At the r2SCAN meta-GGA level, the (110) SrGeN2 surface in I-42d, #122 (6.0 Å film) shows a surface energy per unit area of 1.14 J/m^2.
According to GW (G0W0@PBE), the (11-20) AuRbCsCl surface in R3m, #160 (7.2 Å film) (remark: doubtful) has a calculated direct band gap of 5.433 eV.
At the DFT (PBEsol) level, B_Ge (site 4 of 5) in SnGe9 in Cm, #8 (1 in 27) shows a substitution energy E_sub of 0.89 eV.
At the DFT (PBEsol) level, the (11-20) surface of Mg2BiN in R-3m (8.2 Å film) shows a calculated bandgap energy of 0.00 eV.
According to r2SCAN+rVV10, AlCo4W in P-3m1, #164 has a volume per atom of 12.0 Å³/atom.
According to r2SCAN+rVV10, the (100) WHfO4 surface in I41md, #109 (10.2 Å film) has a vacuum work function of 3.85 eV.
According to HISS, the (10-10) Al3Zn2NiY3 surface in P-62m, #189 (6.0 Å film) has a density of states N(E) averaged over approximately E_F ± 0.2 eV of 0.668 states/eV per atom.
According to r2SCAN meta-GGA, the (10-10) LaLi3As2 surface in P-3m1, #164 (18.7 Å film) has an ionization energy of 4.10 eV.
At the TM level, Ti_Cr in VCr3MgS8 in R3m, #160 (1 in 6) (remark: doubtful: it includes the strain energy of another functional's geometry) shows a substitution energy E_sub of -1.96 eV.
According to DFT (PBEsol), the (100) PbLi2GeSe4 surface in I-42m, #121 (10.3 Å film) has an ionization energy of 5.77 eV.
At the r2SCAN+SOC level, the (110) surface of VWMoRu in F-43m (6.5 Å film) shows a surface energy per unit area of 2.97 J/m^2.
At the HSE06 hybrid DFT level, a (010) film of IrRhAl4 (about 7 Å thick (on the ordered crystal's own axes), with Ni for the outermost Al) shows a net spin moment of 0.35 μB per atom.
According to r2SCAN+rVV10, NiInAg2F8 in P2/m, #10 has a density of states N(E) averaged over approximately E_F ± 0.4 eV of 0.287 states/eV per atom, a spin polarization P close to the Fermi level of 55.09 % and a highest spin moment of any atom of 1.565 Bohr magnetons.
According to DFT-LDA, Zn2Cd3Te5 in Cm, #8 has a calculated largest spacing between adjacent energy levels near the Fermi level of 0.663 eV and a calculated E_LUMO − E_HOMO of 0.663 eV. When Zn0.40Cd0.60Te (alloy, F-43m) is measured, the band gap is 1.84 eV (film, 4.5 K, exciton photoluminescence plus binding energy).
At the rVV10 level, V5Pd in C2/m (remark: doubtful: it includes the strain energy of another functional's geometry) shows a formation energy of -0.09 eV atom⁻¹.
According to r2SCAN meta-GGA, Sn_Al in Al3WHf2 in R-3m, #166 (1 in 12) has a substitution energy E_sub of 0.94 eV.
According to r2SCAN+D3(BJ), the (110) surface of SrSnO3 in Cmcm (6.1 Å film) has an ionization energy of 5.73 eV. In the lab, SrSnO3 (Pnma) shows an ionisation energy of 7.923 eV (film, 11 nm, in situ UPS).
According to r2SCAN meta-GGA, InCuAg4 in P3m1, #156 has a formation energy of 0.08 eV atom⁻¹.
At the r2SCAN meta-GGA level, AuRbCsP in Ama2, #40 shows a calculated largest spacing between adjacent energy levels near the Fermi level of 1.190 eV and a calculated E_LUMO − E_HOMO of 1.190 eV.
According to vdW-DF-C09, C_S (site 3 of 4) in 6R-TaS2 in R3m, #160 (1 in 16) (remark: doubtful: it includes the strain energy of another functional's geometry) has a substitution energy E_sub of 3.85 eV.
According to r2SCAN+SOC, Ta_Zr (q = 0) in a sheet of TaZr2S6 (27-atom cell, from the pure elements) (remark: doubtful: it includes the strain energy of another functional's geometry) has a defect formation energy of 2.00 eV.
At the DFT (PBEsol) level, the (11-20) CuYbSb surface in P63mc, #186 (8.9 Å film) shows a mean distance to the closest neighbouring atom of 2.682 Å, a separation of the film's two opposite outermost atomic planes of 6.894 Å and a shortest interatomic distance d_min of 2.605 Å.
According to r2SCAN meta-GGA, the (010) InZnCsP2 surface in C2/m, #12 (8.3 Å film) has a surface energy per unit area of 0.49 J/m^2.
At the r2SCAN+D3(BJ) level, CuTeSeCl in P21/c shows a calculated direct band gap of 1.066 eV.
At the HISS+SOC level, the (110) AgFeSc2 surface in P4/mmm, #123 (4.4 Å film) (remark: doubtful: it includes the strain energy of another functional's geometry) shows a surface energy per unit area of 1.69 J/m^2.
According to DFT (PBEsol), InAl3Au4Ti4 in Imm2, #44 has a formation energy of -0.48 eV atom⁻¹.
At the r2SCAN meta-GGA level, Al4Si2SeS in I-4, #82 shows an average electron effective mass of 0.39 m_0.
At the rMS-RPBEl level, Ag2Au2GeSb3 in P4/mmm shows a density of states N(E) averaged over approximately E_F ± 0.4 eV of 0.474 states/eV per atom.
According to OFR2, Zn3HgTe4 in Pmm2, #25 has a calculated largest spacing between adjacent energy levels near the Fermi level of 0.736 eV and a calculated E_LUMO − E_HOMO of 0.736 eV.
At the r2SCAN meta-GGA level, P_i (q = 0) in Ga3In4P2As5 in R3m, #160 (42-atom cell, from the pure elements) shows a defect formation energy of 2.06 eV.
According to PET-OMAD-S (machine-learned potential), Se_Sb (next to 1 Al and 3 Ga) in Al3Ga5As6Sb2 in Pm, #6 (1 in 4) has a substitution energy E_sub of -0.82 eV.
At the r2SCAN+D3(BJ)-ATM level, RhTa5 in P4/mmm, #123 shows a formation energy of -0.20 eV atom⁻¹.